Simulation summary

At the r2SCAN level, Sr5Cr2N7 in P-1 shows a density of 4.68 g/cm³, an energy above competing phases of -3 meV/atom and a cohesive energy of 4.63 eV/atom. At the HSE06 level, chalcopyrite AgAlS2 in I-42d shows a calculated band gap of 3.16 eV. Measurements on it find a band gap of 3.13 eV (single crystal, room-temperature gap). According to Boltzmann equation in r2SCAN+rVV10, MgHgSn2P4 in I-4 has a share of the lattice thermal conductivity that is tunnelling between modes at 300 K by the Boltzmann equation in r2SCAN of 1.34 %, a ratio of the lattice thermal conductivity in r2SCAN with dispersion forces at 300 K in the best direction to that in the worst of 1.25, a lattice thermal conductivity in r2SCAN with dispersion forces at 300 K in the worst direction of 3.84 W/(m K), a mean width of the phonons, as a share of their frequency, in r2SCAN with dispersion forces at 300 K of 0.9 % and a mean lattice thermal conductivity at 300 K by the Boltzmann equation in r2SCAN of 4.48 W/(m K). At the r2SCAN+rVV10 level, Rb2HfS3 in Pnma shows a shear modulus of 12 GPa and a Young's modulus of 31 GPa. According to r2SCAN, Hf5BN4 in I4/m has a formation energy of -1.75 eV/atom. At the HSE06 level, Cs2PtC2 in P-3m1 shows a calculated band gap of 1.93 eV. At the strained cells' stresses (r2SCAN+rVV10) level, ordered Cd0.8Zn0.2Te in I-4 (temperature: 900, bands: hse06, carriers: electrons, doping: 19) shows a longitudinal modulus, as AMSET was given it of 65 GPa. At the r2SCAN+rVV10, from the optical spectrum level, Dy2Ni2In in P4/mbm shows a plasma energy of the free electrons of 3.94 eV. At the r2SCAN level, the (110) surface of FePd8 in I4/mmm shows a work function of 4.89 eV. According to the Boltzmann equation for a metal (on r2SCAN's electron-phonon coupling, with PBEsol's spin-orbit correction), ordered Hf0.75Zr0.25C in Pm-3m has a mean free path of electrons at 300 K in r2SCAN, with any correction for spin-orbit coupling of 23.5 nm, a phonon-limited resistivity at 300 K in r2SCAN, with any correction for spin-orbit coupling of 16.91 μΩ cm, a resistivity at 300 K of a square wire 8 nm wide in r2SCAN, with any correction for spin-orbit coupling of 47.0 μΩ cm, a Drude lifetime of the electrons at 300 K in r2SCAN, with any correction for spin-orbit coupling of 28.7 fs, a ratio of the highest to the lowest resistivity by direction in r2SCAN, with any correction for spin-orbit coupling of 1.00 and a phonon-limited resistivity at 300 K along the best direction in r2SCAN, with any correction for spin-orbit coupling of 16.91 μΩ cm. According to r2SCAN, CuCdGaS3 in C2221 has an electronic permittivity by r2SCAN of 6.90. According to r2SCAN, for the best-conducting or the mean polarisation, ScHfGaGe3 in Amm2 (remark: above a zero of ε1 at 2.09 eV that is too damped to count) has an energy of the lowest plasmon for the best-conducting or the mean polarisation of 17.15 eV. According to r2SCAN+rVV10, Ho5Pt2Bi in I4/mcm has a width of the hyperbolic range of photon energy of 0.00 eV, a chroma C* of 10, a lightness L* of 73, a redness a* of 6, a yellowness b* of 8 and a least plasma energy over polarisations of 2.01 eV. At the Slack's formula on r2SCAN+U's elastic constants level, YMoO3 in Pnma shows a lattice thermal conductivity at 300 K by Slack's formula of 4.3 W/(m K). At the r2SCAN level, MgCd2Te3 in Imm2 shows an electronic permittivity by r2SCAN of 6.45. According to PBEsol against the same mixture relaxed again, ScGe2 in Cmcm (compare: mixture) has an energy in PBEsol above the mixture of its competing phases of -51 meV per atom. According to r2SCAN, Ba3Ti3O8 in Cmcm has a magnetic moment of 0.14 μB/atom. At the r2SCAN level, the Sc5Al3(11-1) surface in C2/m shows a work function of 3.22 eV. At the Boltzmann equation in r2SCAN level, ordered Ga0.25Al0.75N in Pm shows a share of the lattice thermal conductivity that is tunnelling between modes at 300 K by the Boltzmann equation in r2SCAN of 0.00 %, a ratio of the best direction's lattice thermal conductivity to the worst's at 300 K by the Boltzmann equation in r2SCAN of 1.42, a lattice thermal conductivity in its worst direction at 300 K by the Boltzmann equation in r2SCAN of 123.00 W/(m K), a mean width of the phonons, as a share of their frequency, in r2SCAN at 300 K of 0.2 % and a mean lattice thermal conductivity at 300 K by the Boltzmann equation in r2SCAN of 142.87 W/(m K). At the r2SCAN+rVV10 level, a (1-20)-oriented surface of P (phosphorus) in P-1 shows a surface energy of 0.14 J/m2. According to r2SCANh, Ta3O2 in Aem2 has a volume of 14.2 Å³/atom. According to Boltzmann equation in r2SCAN, Ba3Cr2S6 in R-3c (remark: without scattering by spins) has a ratio of the lattice thermal conductivity in r2SCAN at 300 K in the best direction to that in the worst of 1.64, a lattice thermal conductivity in r2SCAN at 300 K in the worst direction of 1.77 W/(m K) and a mean lattice thermal conductivity at 300 K by the Boltzmann equation in r2SCAN of 2.15 W/(m K). According to HSE06, with a core hole, CaSnO3 in Pnma has a range of the O 1s binding energies over the sites in HSE06 of 0.01 eV. According to AMSET (on HSE06's bands), orthorhombic Ca2Si in Pnma (wavelength: 850, thickness: 1500, diameter: 30, bias: 3, gap: G0W0, bands: hse06) has a mobility of electrons in the photodiode of 202.2 cm²/(V s) and a mobility of holes in the photodiode of 76.8 cm²/(V s).